Simulation summary

With r²SCAN, we obtain for the (010) surface of Ag2SnSSe2 (Cmc21) (7.2 Å film) an E_vac − E_VBM of 5.63 eV.
Calculations on an atomically thin sheet of TeAsCl (P6₃mc) (1 layer) with HSE06+D3(BJ) (remark: doubtful) yield an E_vac − E_VBM of 7.54 eV.
With HSE, we obtain for the (100) surface plane of Cs₂UO₄ (I4/mmm) (4.4 Å film) an E_vac − E_VBM of 4.46 eV.
Calculations on the (010) surface plane of InGaSe₃ (Cc) (17.9 Å film) with r2SCAN+D3(BJ)-ATM yield an E_vac − E_VBM of 6.02 eV.
With HSE, we obtain for the (100) surface plane of Cs₂NiH₄ (I4/mmm) (9.1 Å film) an E_vac − E_VBM of 4.12 eV.
With GGA-PBEsol, we obtain for the (112̄0) surface plane of Li₂SrSe₂ (P3̄m1) (12.9 Å film) an E_vac − E_VBM of 4.83 eV.
With r²SCAN, we obtain for the (112̄0) surface plane of Rb₄SSe (R3̄m) (8.3 Å film) an E_vac − E_VBM of 3.46 eV.
With LDA, we obtain for the (100) surface plane of Sr₅S₄Se (C2/m) (18.4 Å film) an E_vac − E_VBM of 3.30 eV.
With SOGGA, we obtain for the (112̄0) surface plane of CuGePS (R3m) (3.7 Å film) an E_vac − E_VBM of 5.37 eV.
Calculations on the (010) surface of RbAgHgSe2 (C2/m) (6.6 Å film) with r²SCAN yield an E_vac − E_VBM of 4.46 eV.
Measurements on SrSnO3 (Pnma) find an ionisation energy of 8.024 eV (film, 11 nm, in situ UPS). With HSE12s, we obtain for the (001) surface plane of orthorhombic SrSnO₃ (Pnma) (11.4 Å film) an E_vac − E_VBM of 7.27 eV.
Calculations on the (110) surface plane of Ag₂SiAs₂ (I4̄2d) (14.4 Å film) with HSE yield an E_vac − E_VBM of 5.20 eV.